PET-OMat-S (machine-learned potential) run on beta-copper monochloride, biaxially strained by +1.5% in the (0001) plane (remark: without LO-TO splitting) finished: top zone-centre optical mode = 250 cm^-1; vs lab value: unstrained CuCl (F-43m): highest zone-centre phonon 166 cm⁻¹ (4.2 K, inelastic neutron scattering)
MACE-MPA-0 (machine-learned potential) run on orthorhombic ordered Sn0.125Si0.375Ge0.5 (Amm2), under uniaxial strain of +1.2% in the [010] direction finished: mean atomic volume = 23.5 Å³/atom
PET-OMat-S (machine-learned potential) run on monoclinic CoPdSi2 (cobalt palladium silicide) (P21) finished: isotropic shear modulus μ (Hill approximation) = 52.76 GPa, polycrystalline Young's modulus (Hill) = 144.4 GPa, Poisson's ratio ν_H in the Hill approximation = 0.368, longitudinal wave velocity of the polycrystalline aggregate = 5.883 km s⁻¹, aggregate shear-wave velocity V_S = 2.687 km s⁻¹, Debye temperature from elastic constants = 387.6 K
DFT (PBE) run on tetragonal Pb2HfTiO6 (lead hafnium titanium oxide) (P4/mmm) finished: direction-averaged hole mass m_h (harmonic mean) = 0.464 m_e
GW (G₀W₀@PBE) run on rock-salt lead monoselenide (Fm-3m), at p = 0.5 GPa finished: theoretical band-gap energy = 0.57 eV; vs lab value: PbSe (cubic, Fm-3m) at ambient pressure: band gap 0.27 eV (300 K)
PET-MAD-S 1.6 (machine-learned potential) run on tetragonal Al3SbAs2 (I-4m2) (remark: without LO-TO splitting) finished: top zone-centre optical mode = 368 cm^-1
DFT (PBEsol) run on elemental gallium-I, biaxially strained by +1.2% in the (100) plane finished: softest optical mode frequency at q = 0 (negative if unstable) = 63.21 cm^-1
r2SCAN meta-GGA run on monoclinic Cd4HfSnO8 (cadmium hafnium tin oxide) (P2/m), at p = 5 GPa finished: m_e* = 0.23 m_e
DFT (PBEsol) run on orthorhombic ordered Si0.5Ge0.5 (Iba2), biaxially strained by +3.6% in the (001) plane finished: (001) out-of-plane strain = -1.929 %
r2SCAN meta-GGA run on ordered MoS0.5Se1.5, 2D slab, biaxially strained in plane by +1.5% finished: m_e* = 0.45 m_e
DFT (PBE) run on rhombohedral magnesium silicon nitride (R3m), biaxially strained by +1.5% in the (0001) plane (remark: without LO-TO splitting) finished: top zone-centre optical mode = 1015 cm^-1; vs lab value: unstrained MgSiN2 (wurtzite-derived orthorhombic, Pna21): highest zone-centre phonon 1026 cm⁻¹ (powder, Raman)
DFT (PBEsol) run on CsCl-type LiAg (Pm-3m) finished: elastic constant C44 = 35.93 GPa